DFT results

HSE06 run on Nb2GaC MAX phase [P63/mmc], +2.4% biaxial strain in the (10-10) plane finished: lowest zone-centre optic mode frequency (negative when imaginary) = 75.93 cm⁻¹
PET-OMAD-S (machine-learned potential) run on SrCaRh₄Sn₄ [Cmmm, orthorhombic], +3% strain applied along the [001] axis finished: E_strain = 5.353 meV atom⁻¹, uniaxial stress σ (positive in tension) = 2.369 GPa
PBEsol run on La2Zn3Hg3Si2 [C2] finished: electronic density of states near the Fermi level (within about 0.4 eV) = 0.290 states/eV per atom, Voigt–Reuss–Hill shear modulus = 48.12 GPa, modulus of elasticity (Hill average) = 121.4 GPa, highest zone-center phonon frequency of the computed cell = 337.5 cm⁻¹, formation energy referenced to the I4mm phases of LaZn₃Si and LaHg₃Si = -17.94 meV atom⁻¹, Poisson's ratio νH in the Hill approximation = 0.261
PBEsol run on K₂MnF₂Cl₄ [I4/mmm, tetragonal] (remark: doubtful) finished: harmonic mean of the directional hole effective masses = 1.230 m₀
r2SCAN run on La₂NiCuC [P4/mmm, tetragonal] finished: ΔEf = -0.23 eV/atom
PBEsol run on CuBOSe [Cc, monoclinic], at 3 GPa finished: unit-cell parameter a = 6.672 Å, lattice parameter b = 8.335 Å, lattice parameter c = 4.264 Å, crystal density = 5.759 g/cm³, mean nearest-neighbor separation = 1.800 Å, distance from boron to the closest atom in its first coordination shell = 1.405 Å
PBEsol run on Sr2CuO3 [Immm] (remark: without LO-TO splitting) finished: highest-frequency Γ mode without LO–TO splitting = 524 cm⁻¹
HISS+SOC run on HfTeH₂ [R3m, rhombohedral] finished: volume = 13.7 Å³ per atom
PET-OMAD-S (machine-learned potential) run on Zn₂Al [Cmmm, orthorhombic] (remark: without LO-TO splitting) finished: highest-frequency Γ mode without LO–TO splitting = 260 cm⁻¹
WC run on PtPd₃ [Cmmm, orthorhombic] finished: electronic density of states near the Fermi level (within about 0.2 eV) = 2.034 states/eV per atom, mean Fermi velocity ⟨vF⟩ = 2.679 10⁵ m/s, relative energy vs. the Pm3̄m polymorph = -0.31 meV atom⁻¹
HSE06 run on V₂Ru₃ [I4/mmm, tetragonal] finished: ΔEf = -0.36 eV/atom
PBEsol run on SiC₃N₄ [Pm, monoclinic] finished: ε(0) = 8.0
HSE06 run on BiTe [Fm3̄m, cubic] (remark: without LO-TO splitting) finished: highest-frequency Γ mode without LO–TO splitting = 93 cm⁻¹ [experiment: BiTe (P-3m1): highest zone-centre phonon = 128 cm⁻¹ (film, Raman at room temperature)]
HSE03 run on Nb₃Al [P4/mmm, tetragonal] finished: volume = 17.3 Å³ per atom
HSE06 run on Hg₃AsClI₂ [Pm, monoclinic] finished: calculated minimum vertical band gap = 1.082 eV, harmonic mean of the directional hole effective masses = 0.183 m₀
GFN1-xTB (tight binding) run on B₂NP [P4̄m2, tetragonal], at 8 GPa finished: volume = 8.6 Å³ per atom
PBEsol run on Sc₄TiO₈ [C2/m, monoclinic], (010)-plane biaxial strain: +1.5% finished: lowest zone-centre optic mode frequency (negative when imaginary) = -182.6 cm⁻¹, average high-frequency dielectric constant = 4.828, zero-frequency electronic refractive index (directional average) = 2.197
r2SCAN run on Ga2Al3N5 [R3m], at 6 GPa finished: volume = 10.5 Å³ per atom
HSE06 run on GaN [P42/mnm] finished: unit-cell parameter a = 5.469 Å, lattice parameter c = 3.182 Å, crystal density = 5.843 g/cm³, mean nearest-neighbor separation = 1.917 Å, average distance between Ga and its 4 nearest neighbours = 1.948 Å [experiment: GaN (P63mc): density = 6.1 g/cm³ (298 K)]
rSCAN run on In7N3Sb4 [R3], at 6 GPa finished: electronic density of states near the Fermi level (within about 0.4 eV) = 0.183 states/eV per atom
PBEsol run on FeCo4Mn [P3m1] (remark: without LO-TO splitting) finished: highest-frequency Γ mode without LO–TO splitting = 315 cm⁻¹
MS-PBEl run on Ti₂NbAl₂ [Amm2, orthorhombic] (remark: doubtful: it includes the strain energy of another functional's geometry) finished: ΔEf = -0.23 eV/atom
HISS run on Rb₃La₃S₃Te₂Se [Cm, monoclinic] finished: volume = 34.5 Å³ per atom
rVV10 run on Ca2IrNi [R3m], on the lattice of Sr2IrNi finished: calculated E_gap = 0.00 eV
HSE06 run on BaTe₃ [P4̄2₁m, tetragonal] finished: volume = 35.6 Å³ per atom
SevenNet-0 (machine-learned potential) run on BiSbNb₂O₈ [I4̄, tetragonal] finished: highest zone-center phonon frequency of the computed cell = 746.3 cm⁻¹
GFN1-xTB (tight binding) run on In₃Ga₂P₄Sb [R3m, rhombohedral], +1.6% equibiaxial strain in (0001), other strain components zero finished: E_strain = 5.479 meV atom⁻¹, ⟨σ∥⟩ (tension positive) = 2.049 GPa
LDA run on CaMgZn₂Al [I4̄m2, tetragonal] finished: lowest zone-centre optic mode frequency (negative when imaginary) = 113.7 cm⁻¹
r2SCAN+D3(BJ) run on Sc₃CdGa₂ [P4/mmm, tetragonal] finished: volume = 19.2 Å³ per atom
r2SCAN run on NaFeS₃ [R3̄, rhombohedral], (0001)-plane biaxial strain: -1% finished: unit-cell parameter a = 5.898 Å, lattice parameter c = 18.82 Å, crystal density = 3.075 g/cm³, mean nearest-neighbor separation = 2.331 Å, distance from sodium to the closest atom in its first coordination shell = 2.851 Å, maximum first-shell bond length around sodium = 3.356 Å
SevenNet-l3i5 (machine-learned potential) run on L1₂-ordered Pt₃Ag, (001)-plane biaxial strain: +0.8% finished: lowest zone-centre optic mode frequency (negative when imaginary) = 99.16 cm⁻¹
PBEsol run on Li₃SbSe₃S [Cm, monoclinic] finished: lowest zone-centre optic mode frequency (negative when imaginary) = 51.64 cm⁻¹